| compound | space group | case | theory | remark | result | experiment |
|---|---|---|---|---|---|---|
| Ga2AlAs3 | P3m1 | neutral vacancy on the As sublattice (next to 4 Ga), supercell size: 24 atoms, reference: pure elements | PBE+D3 | doubtful: it includes the strain energy of another functional's geometry | formation energy 2.87 eV | - |
| GeSiO4 | Cmmm | (010) face, 6.1-Å-thick slab | DFT-r2SCAN | - | surface energy 1.00 J/m2 | - |
| Ti2CN | R-3m | (11-20) face, 9.0-Å-thick slab | DFT-r2SCAN | - | mean distance to the nearest neighbour 2.051 Å; distance between the film's outermost nuclei 7.613 Å; shortest distance between two atoms 1.994 Å | - |
| TaN | - | slab model of the (10-10) surface, approximately 8 Å thick, with V on the outermost Ta sites | DFT-PBEsol | - | work function 3.87 eV | - |
| Cs2HF | R-3m | (11-20) face, 4.3-Å-thick slab | DFT-PBEsol | - | ionization energy 3.12 eV | - |
| LaH2F | P6/mmm | (11-20) face, 4.1-Å-thick slab | DFT-PBEsol | - | ionization energy 4.82 eV | - |
| 1T-HfS2 | - | atomically thin sheet, N = 5 layers | DFT (LDA) | - | computed band gap 0.85 eV | bulk HfS2 (1T, CdI2-type, P-3m1): band gap = 1.99 eV (300 K, optical absorption) |
| Ca3Cu2O4Cl2 | I4/mmm | - | DFT (LDA) | - | density of states within about 0.4 eV of the Fermi level 0.139 states/eV per atom | - |